Calculated properties

compound	symmetry	case	method	result	experiment
orthorhombic MgGeN2	Pna21	-3% biaxial strain in the (001) plane	LDA	maximum first-shell bond length around nitrogen 2.062 Å; out-of-plane strain ε⊥ for the (001) orientation 1.929 %	-
cubic HfMoCo4	No. 216	-	WC	density of states within about 0.2 eV of the Fermi energy 1.588 states/eV per atom	-
hexagonal Hf3Ge2	No. 194	-	AM05	density of states within about 0.2 eV of the Fermi energy 0.696 states/eV per atom	-
tetragonal RbCuTiN2	No. 115	(110) biaxial strain, ε = -1.6%	GGA-PBEsol	out-of-plane strain ε⊥ for the (110) orientation 0.493 %	-
orthorhombic GaB2As3	No. 44	(001) biaxial strain, ε = +1%	HSE06@PBE	theoretical minimum direct band gap 1.534 eV	-
orthorhombic KScZr2O6	No. 38	-	r²SCAN	effective mass of electrons 1.63 m_0	-
orthorhombic In3PNSb	No. 44	-	GGA-PBE	density of states within about 0.2 eV of the Fermi energy 0.248 states/eV per atom	-
hexagonal CsCa4AsO3	No. 187	-	MACE-MPA-0 (machine-learned potential)	formation energy -2.0 eV/atom	-
tetragonal ordered Mg0.125Cd0.125Zn0.75S	No. 111	-	SevenNet-0 (machine-learned potential)	softest optical mode frequency at q = 0 (negative if unstable) 67.34 cm-1	-
Cd4ZnO5	I4/m	-	GGA-PBE	theoretical band gap 0.0 eV	Cd0.8Zn0.2O (alloy, Fm-3m): optical gap 2.52 eV (film, Optical gap)
orthorhombic ordered Si2.5Ge0.5C2	No. 44	-	LDA	density of states within about 0.2 eV of the Fermi energy 0.081 states/eV per atom	-
tetragonal Ba2SbVO6	No. 123	(100)-layered antiferromagnetic order	GGA-PBE	atomic volume 14 Å3/atom	-
rhombohedral TaCuAl10	No. 148	+1% uniaxial deformation along [0001]	GGA-PBEsol	density of states within about 0.4 eV of the Fermi energy 0.436 states/eV per atom; energy relative to the unstrained structure 0.641 meV per atom; uniaxial stress σ (positive in tension) 1.222 GPa	-
trigonal MoWCrN3	No. 156	-	LDA (VWN)	theoretical band gap 0.0 eV	-
orthorhombic ordered In0.5Al0.5As0.5P0.5	No. 25	-1% uniaxial deformation along [100]	GGA-PBE	cell parameter a 4.066 Å; b-axis length 4.138 Å; c-axis lattice parameter 5.875 Å; mass per unit volume 4.161 g/cm³; ⟨dNN⟩ 2.471 Å; shortest As–neighbor distance in the first coordination shell 2.484 Å	-
rhombohedral LiNbO3	No. 161	(0001) biaxial strain, ε = +1.5%	LDA	cell parameter a 5.148 Å; c-axis lattice parameter 13.56 Å; mass per unit volume 4.732 g/cm³; ⟨dNN⟩ 1.920 Å; shortest Li–neighbor distance in the first coordination shell 2.049 Å; maximum first-shell bond length around lithium 2.235 Å	unstrained LiNbO3 (trigonal 3m, R3c): density 4.64 g/cm³ (single crystal); unstrained LiNbO3 (trigonal, R3c): a = 5.148, c = 13.863 Å (298 K)